Within HSEsol, the Ta-Ni-Al compound TaNi5Al4 in P4/mmm (remark: without LO-TO splitting) is found to have a top optical phonon of 350 cm⁻¹.
Within HSE06 hybrid DFT, the Mn-Ti-Nb-Au compound MnTiNbAu in Cmm2 is found to have a computed band gap of 0.00 eV.
the Nb-Mo-Co-Ru compound Nb6Mo4CoRu in I4/mmm was studied in HSE06 hybrid DFT, where its computed band gap equals 0.00 eV.
Within DFT (PBEsol), lanthanum yttrium carbide (La3YC8) in Immm is found to have an energy of formation of -0.14 eV per atom.
rubidium potassium thallium iodide (Rb2KTlI4) in P2/m was studied in SevenNet-0+D3(BJ) (machine-learned potential) (remark: without LO-TO splitting), where its top optical phonon equals 129 cm⁻¹.
ordered Ti2Mo0.5W0.5Al3 in C2/m was studied in EAM (force field), where its bulk modulus equals 73 GPa.
Within HSE06 hybrid DFT, ScLiGa2 in R-3m is found to have a density of states within about 0.2 eV of the Fermi level of 0.261 states/eV per atom and a mean Fermi velocity of 6.281 10⁵ m/s.
Within DFT (PBEsol), the Pt-Cd-Cu compound Pt3Cd2Cu in P-3m1 is found to have an energy of formation of -0.14 eV per atom.
InN in F-43m was studied in HSE06 hybrid DFT, where its volume equals 15.5 Å³ per atom. Measurements on InN (P63mc) find a volume of 15.39 Å³/atom (diffraction).
beryllium zinc telluride (BeZnTe2) in P3m1 (-0.75% biaxial strain parallel to (0001)) was studied in r2SCAN meta-GGA, where its lattice constant a equals 4.118 Å, its lattice constant c equals 6.890 Å, its density equals 5.409 g/cm³, its mean distance to the nearest neighbour equals 2.501 Å, its shortest distance from Te to its first shell of neighbours equals 2.455 Å and its longest distance from Te to its first shell of neighbours equals 2.629 Å.
Within r2SCAN meta-GGA, lanthanum zinc antimonide (LaZn2Sb) in P4/mmm is found to have a volume of 23.9 Å³ per atom.
Within HSE06 hybrid DFT, Al4NP2Sb in P-4m2 is found to have a volume of 19.0 Å³ per atom.
Within HSE06 hybrid DFT, magnesium cadmium zinc telluride (MgCd5ZnTe7) in R3m is found to have a computed smallest direct gap of 1.668 eV.
the Zr-Cu-Rh compound Zr4CuRh in P4/mmm was studied in PBEsol+DMFT, where its largest lasting moment of a d shell in the paramagnet equals 0.083 μB, its largest instantaneous moment of a d shell equals 1.225 μB and its mass enhancement of the quasiparticles equals 1.030.
Within DFT (PBEsol), the Ba-Zn-Cu compound Ba2ZnCu in P4/mmm is found to have a volume of 30.1 Å³ per atom.
Within r2SCAN meta-GGA, YScP in I4/mmm is found to have a lattice constant a of 4.079 Å, a lattice constant c of 15.12 Å, a density of 4.352 g/cm³, a mean distance to the nearest neighbour of 2.844 Å and a mean distance from Sc to its 8 nearest neighbours of 2.839 Å.